Calculated properties

rhombohedral LaSb$_2$FeO$_6$ (space group R3) (at a pressure of 7.5 GPa) was studied in CHGNet 0.3.0 (machine-learned potential), where its volume equals 13.5 Å³ per atom.
Within DFT-r2SCAN, trigonal Ga$_2$AlAsSb$_2$ (space group P3m1) is found to have an enthalpy of formation of -0.29 eV/atom.
Within DFT-r2SCAN, SnSi2O6 (space group C222) is found to have an electron effective mass m* of 0.62 m0.
HgBi2TiO6 (space group P4mm) (at 6 GPa) was studied in B3LYP, where its computed bandgap energy equals 3.52 eV.
Within DFT-HSE06, orthorhombic ordered Cs$_{0.75}$Li$_{0.25}$Ge (space group Pnma) is found to have a computed minimum direct energy gap of 1.727 eV.
tetragonal Al$_2$GaAs$_3$ (space group I$\bar{4}$m2) (+3% isotropic strain within the (110) plane) was studied in GFN1-xTB (tight binding) (remark: without LO-TO splitting), where its maximum zone-center phonon frequency (no LO-TO splitting) equals 344 1/cm.
Experimentally, Bi2Se3 (Pnma) has a = 11.83, b = 4.09, c = 11.62 Å (diffraction, on the paper's own axes). Experimentally, unstrained Bi2Se3 (R-3m) has a density of 7500 kg/m³. Within PBE+D3(BJ), orthorhombic Bi$_2$Se$_3$ (space group Pnma) (-0.8% isotropic strain within the (010) plane) is found to have an a of 11.56 Å, a b-axis lattice constant of 4.144 Å, a lattice parameter c of 11.34 Å, a mass per unit volume of 8.007 g/cm3, a nearest-neighbor distance averaged over all atoms of 2.815 Å and a shortest Se nearest-neighbour distance of 2.764 Å.
Cd2SSe (space group P4/mmm) was studied in DFT (LDA), where its a equals 3.863 Å, its lattice parameter c equals 5.473 Å, its mass per unit volume equals 6.828 g/cm3, its nearest-neighbor distance averaged over all atoms equals 2.732 Å, its shortest Cd nearest-neighbour distance equals 2.732 Å and its longest Cd bond length in the first coordination shell equals 2.737 Å.
Within PET-OMAD-S (machine-learned potential), Ag5CuSn2 (space group Pmm2) is found to have a volume of 17.4 Å³ per atom.
Within DFT-PBEsol, Ruddlesden-Popper Sr$_2$TiO$_4$ (space group I4/mmm) is found to have a directional harmonic mean hole mass ⟨1/m$_h$*⟩⁻¹ of 1.437 m0.
Experimentally, Mn3AlC (Pm-3m) has a net moment of 0.72 μB/atom (extrapolated to 0 K, from the saturation magnetisation, on an induction-melted alloy). Mn3AlC (space group Pm-3m) (spins alternating (111) planes) was studied in rSCAN, where its magnetic moment equals 0.00 μ_B/atom.
Within DFT (LDA), hexagonal CrNbS$_4$ (space group P$\bar{6}$m2) (remark: doubtful) is found to have a density of electronic states g(E) within roughly 0.2 eV on either side of the Fermi level of 0.456 states/eV per atom.
Nb2C (space group Pnma) was studied in DFT-PBE, where its density of electronic states g(E) within roughly 0.4 eV on either side of the Fermi level equals 0.441 states/eV per atom.
Within DFT (LDA), rhombohedral GePb$_4$C$_5$ (space group R3m) is found to have a density of electronic states g(E) within roughly 0.2 eV on either side of the Fermi level of 0.443 states/eV per atom.
Within PET-OMat-S (machine-learned potential), cubic Co$_2$P (space group Fm$\bar{3}$m) is found to have a bulk modulus B$_0$ of 220 GPa.
Within PET-OMat-S (machine-learned potential), tetragonal FeNiAgPb (space group P4mm) is found to have a bulk modulus B$_0$ of 79 GPa.